Ti2HfCN2 (Imm2), (0 1 0) slab, 6.5 Å film
functional: DFT (r2SCAN)
density of states within about 0.2 eV of the Fermi level: 0.356 states/eV per atom

rhombohedral Sb
functional: WC
remark: doubtful
density of states within about 0.2 eV of the Fermi level: 0.085 states/eV per atom

sodium manganese phosphide (NaMnP) (P4/nmm)
functional: DFT (PBE)
density of states within about 0.2 eV of the Fermi level: 0.552 states/eV per atom
spin polarisation near the Fermi level: -30.52 %
largest spin moment on one atom: 1.523 μB
experimental value: ordered moment 3.63 μB (for Mn, at 15 K, by neutron diffraction)

IrRh5 intermetallic, (100)-oriented film, about 13 Å thick ({111} on the underlying cubic axes)
functional: DFT (PBE)
density of states within about 0.2 eV of the Fermi level: 1.428 states/eV per atom

Ni2GeSi (Pmc21), (010) surface, 16.9 Å film
functional: optB86b-vdW
density of states within about 0.2 eV of the Fermi level: 0.434 states/eV per atom

PdNiGe2 (Pmm2)
functional: DFT-LDA
density of states within about 0.2 eV of the Fermi level: 0.298 states/eV per atom
mean Fermi velocity: 6.136 10⁵ m/s

calcium iron phosphide (CaFe2P2) (I4/mmm)
functional: DFT (PBEsol)
density of states within about 0.2 eV of the Fermi level: 0.410 states/eV per atom

hcp Ti, (0001) slab, 15.8 Å film
functional: optB88-vdW
density of states within about 0.2 eV of the Fermi level: 1.305 states/eV per atom

FeB-type MnB, (0 0 1) slab, 6.2 Å film
functional: DFT-LDA
density of states within about 0.2 eV of the Fermi level: 0.845 states/eV per atom
spin polarisation near the Fermi level: 28.63 %
largest spin moment on one atom: 2.480 μB

CrFe2 intermetallic, (10-10)-oriented film, about 10 Å thick ({211} on the underlying cubic axes)
functional: WC
density of states within about 0.2 eV of the Fermi level: 1.044 states/eV per atom
spin polarisation near the Fermi level: 5.98 %
largest spin moment on one atom: 2.322 μB

HfTiN2 (P-3m1), (10-10) surface, 7.9 Å film
functional: DFT (PBEsol)
density of states within about 0.2 eV of the Fermi level: 0.398 states/eV per atom

ordered Hf0.5Zr0.5N (Pmmn), (1 0 0) slab, 4.7 Å film
functional: DFT (PBEsol)
density of states within about 0.2 eV of the Fermi level: 0.614 states/eV per atom

AgIn intermetallic (P-6m2), (11-20) slab, 9.5 Å film
functional: DFT (PBEsol)
density of states within about 0.2 eV of the Fermi level: 0.344 states/eV per atom

beta-brass (CuZn), (1 1 0) slab, 6.3 Å film
functional: DFT (PBE)
remark: doubtful
density of states within about 0.2 eV of the Fermi level: 0.304 states/eV per atom

Hf2CH (R-3m), (11-20) surface, 4.9 Å film
functional: DFT (PBEsol)
density of states within about 0.2 eV of the Fermi level: 0.537 states/eV per atom

tin germanide (Sn4Ge3) (C2/m)
functional: DFT (r2SCAN)
density of states within about 0.2 eV of the Fermi level: 0.446 states/eV per atom